First-principles data

Q: What does PBE0 give for ordered Ge0.5Sn2.5N4 in No. 6?
A: The calculated bandgap energy is 2.01 eV.

When MoSe1.5Te0.5 (alloy, P63/mmc) is measured, the optical gap is 1.42 eV (1 layer, photoluminescence peak).
Q: What does HSE06@PBE give for ordered MoSe1.5Te0.5 in No. 164?
A: The calculated bandgap energy is 0.73 eV.

Task: estimate the r²SCAN0 result for BiSbSeTe2 in Cm (+2% biaxial strain in the (001) plane).
Answer: calculated bandgap energy 1.20 eV

Experimentally, ZrOs (Pm-3m) has a band gap of 0 eV (a metal, no gap).
Task: estimate the AM05 result for ZrOs in Pm-3m.
Answer: calculated bandgap energy 0.00 eV

Task: estimate the AM05 result for La2PtAu in No. 38 ([010]–[100] shear strain: +1.2%).
Answer: calculated bandgap energy 0.00 eV

Q: What does revPBE give for Fe3PtNi2 in No. 12 ((001) in-plane biaxial strain of +3%)?
A: The calculated bandgap energy is 0.00 eV.

Task: estimate the AM05 result for PtNi3Si4 in Pm (on the lattice of PtNi3Ge4).
Answer: calculated bandgap energy 0.00 eV

Task: estimate the DFT-PBEsol result for Ta3Nb4VN8 in No. 8 ((001) in-plane biaxial strain of +2.4%).
Answer: calculated bandgap energy 0.00 eV

As measured, Na2SrSiS4 (R3c) has a band gap of 3.87 eV (powder, 295 K, diffuse reflectance).
Task: estimate the HSE06@PBE result for Na2SrSiS4 in P-421m.
Answer: calculated bandgap energy 3.86 eV

Q: What does PBE0@PBE give for Ag3LiS2 in No. 72 (uniaxially strained by +1.5% along [100])?
A: The calculated bandgap energy is 3.11 eV.

Task: estimate the DFT (LDA) result for ZrSn3S8 in No. 166.
Answer: calculated bandgap energy 0.37 eV

Task: estimate the DFT-PBEsol result for ordered Sn0.375Ge0.625 in No. 156 (P = 2 GPa).
Answer: calculated bandgap energy 0.00 eV

Task: estimate the GW (G₀W₀@PBEsol) result for AlB2N3 in No. 36 (P = 16 GPa).
Answer: calculated bandgap energy 5.91 eV

Task: estimate the RPBE result for ZnPbO2 in No. 99 (uniaxially strained by -3% along [100]).
Answer: calculated bandgap energy 1.68 eV

Task: estimate the rSCAN result for SrCuOF in No. 129.
Answer: calculated bandgap energy 0.29 eV

As measured, SrTiO3 (perovskite, Pm-3m) at ambient pressure has a band gap of 3.25 eV (indirect).
Task: estimate the revPBE result for cubic SrTiO3 in No. 221 (P = 2 GPa).
Answer: calculated bandgap energy 1.86 eV

Task: estimate the rev-vdW-DF2 result for Bi6Se2Te7 in No. 12.
Answer: calculated bandgap energy 0.31 eV

Q: What does SCAN give for Ir4Pd4GeSi7 in Pm?
A: The calculated bandgap energy is 0.00 eV.

Task: estimate the DFT (LDA) result for 1:2 ordered perovskite Ba3MgNb2O9 (uniaxially strained by -3.6% along [0001]).
Answer: calculated bandgap energy 2.54 eV

Task: estimate the DFT-PBE result for PtSTe in No. 8.
Answer: calculated bandgap energy 0.00 eV

Q: What does DFT-PBEsol give for Ru2FeNi in C2/m (+1.2% biaxial strain in the (001) plane)?
A: The calculated bandgap energy is 0.00 eV.

Task: estimate the DFT-PBEsol result for Li3NbS4 in P-43m (on the lattice of Li3CrS4).
Answer: calculated bandgap energy 2.73 eV

Q: What does DFT (LDA) give for a sheet of CdI2 (+1% biaxial strain in its plane)?
A: The calculated bandgap energy is 2.45 eV.

Task: estimate the HSE06@PBE result for thortveitite-type In2Si2O7 ((100) in-plane biaxial strain of +0.75%).
Answer: calculated bandgap energy 4.36 eV

Task: estimate the SCAN result for ordered RbMg0.5Zn0.5F3 in No. 123.
Answer: calculated bandgap energy 5.31 eV

Q: What does DFT-PBE give for ordered Sn0.5Ge0.5 in No. 69 ([100]–[010] shear strain: +1.2%)?
A: The calculated bandgap energy is 0.00 eV.

Task: estimate the PBE+D3 result for CuAsBr4 in No. 12 (P = 0.5 GPa).
Answer: calculated bandgap energy 0.00 eV

Q: What does HSE06@PBE give for MgPbS2 in No. 59 (uniaxially strained by -1% along [100])?
A: The calculated bandgap energy is 1.61 eV.

Experimentally, GaSb (P63mc) has a band gap of 0.84 eV (nanostructure, monochromated valence EELS onset).
Task: estimate the DFT-PBEsol result for wurtzite GaSb.
Answer: calculated bandgap energy 0.00 eV

Q: What does DFT-PBEsol give for TiSi7C8 in No. 156?
A: The calculated bandgap energy is 0.79 eV.

Task: estimate the HSEsol result for InBNP in No. 156.
Answer: calculated bandgap energy 0.65 eV

Task: estimate the LAK result for ordered HfSi0.5Ge0.5 in No. 47 (lattice fixed to that of Ti2SiGe).
Answer: calculated bandgap energy 0.00 eV